Simulation summary

compound; space group; system; theory; remark; highest zone-center phonon frequency [cm-1]; experimental value
Mg2GeO4 (magnesium orthogermanate); Imma, #74; -1% [001] uniaxial strain; PET-OMat-S (machine-learned potential); without LO-TO splitting; 754; unstrained Mg2GeO4 (Fd-3m): highest zone-centre phonon = 777 cm⁻¹ (powder, Raman)